Fe3O2(O2)3 (R-3m)
functional: HSE06
volume: 11 Å³ per atom

HgMgSi2As4 (I-4, tetragonal)
functional: r²SCAN
volume: 24 Å³ per atom

LaBi (Fm-3m)
functional: r²SCAN
volume: 37 Å³ per atom

CuYBaTe3 (Cmcm, orthorhombic)
functional: r2SCAN+rVV10
volume: 31 Å³ per atom
expt.: volume 30.44 Å³/atom (diffraction)

MnLa2BaS5 (I4/mcm, tetragonal)
functional: r²SCAN
volume: 25 Å³ per atom
expt.: volume 24.40 Å³/atom (diffraction)

TlLi (Pm-3m, cubic)
functional: r²SCAN
volume: 20 Å³ per atom
expt.: volume 20.27 Å³/atom (diffraction)

CaSi7N10 (Pc, monoclinic)
functional: HSE06
volume: 12 Å³ per atom

GaCu2LaGe (P4/nmm, tetragonal)
functional: r²SCAN
volume: 18 Å³ per atom

In4Tm3Li (P4/mmm, tetragonal)
functional: r²SCAN
volume: 24 Å³ per atom

Th4CS3 (Cmmm, orthorhombic)
functional: r²SCAN
volume: 23 Å³ per atom

FeGaAl (I4mm)
functional: r²SCAN
volume: 13 Å³ per atom

SnSbSe (C2/m, monoclinic)
functional: r2SCAN+rVV10
volume: 32 Å³ per atom

Ti2O(PO4)2·2H2O (P-1, triclinic)
functional: r²SCAN
volume: 11 Å³ per atom
expt.: volume 10.96 Å³/atom (diffraction)

CaNaPO4 (Cmcm, orthorhombic)
functional: r²SCAN
volume: 13 Å³ per atom
expt.: CaNaPO4 (Pna21): volume 12.04 Å³/atom (diffraction)

In2Mn2O7 (Fd-3m, cubic)
functional: r2SCAN+U
volume: 10 Å³ per atom

LaPrMn4Si4 (P4/mmm)
functional: r²SCAN
volume: 18 Å³ per atom

CoAgF6 (P-1, triclinic)
functional: r2SCAN+U
volume: 12 Å³ per atom

La2MoO6 (I-42m)
functional: r²SCAN
volume: 17 Å³ per atom
expt.: volume 14.85 Å³/atom (diffraction)

VHfF6 (Fm-3m, cubic)
functional: HSE06
volume: 17 Å³ per atom
expt.: volume 16.25 Å³/atom (diffraction)

MnCa2O4 (I4/mmm, tetragonal)
functional: r²SCAN
volume: 11 Å³ per atom

NiFeSb4 (P21/c, monoclinic)
functional: r²SCAN
volume: 21 Å³ per atom

CoPu3 (Cmcm, orthorhombic)
functional: r²SCAN
volume: 24 Å³ per atom
expt.: volume 21.98 Å³/atom (diffraction)

GaDyO3 (Pnma, orthorhombic)
functional: r2SCAN+U
volume: 11 Å³ per atom

Sn3Mn2O8 (C2/m, monoclinic)
functional: r2SCAN+U
volume: 13 Å³ per atom

chalcopyrite MgSnAs2 (I-42d)
functional: HSEsol
volume: 27 Å³ per atom

ZnRbCl3 (Cmc21, orthorhombic)
functional: r2SCAN+rVV10
volume: 27 Å³ per atom

TiSnO4 (P-421m)
functional: r²SCAN
volume: 11 Å³ per atom

H3OI (R3m, rhombohedral)
functional: r2SCAN+rVV10
volume: 16 Å³ per atom

DyFe6Ga6 (Immm)
functional: r²SCAN
volume: 14 Å³ per atom

Rh3FeY2 (P63/mmc, hexagonal)
functional: r²SCAN
volume: 18 Å³ per atom

BiSe2 (C2/m, monoclinic)
functional: r2SCAN+rVV10
volume: 28 Å³ per atom

Y2NpS3 (P-3m1)
functional: r²SCAN
volume: 22 Å³ per atom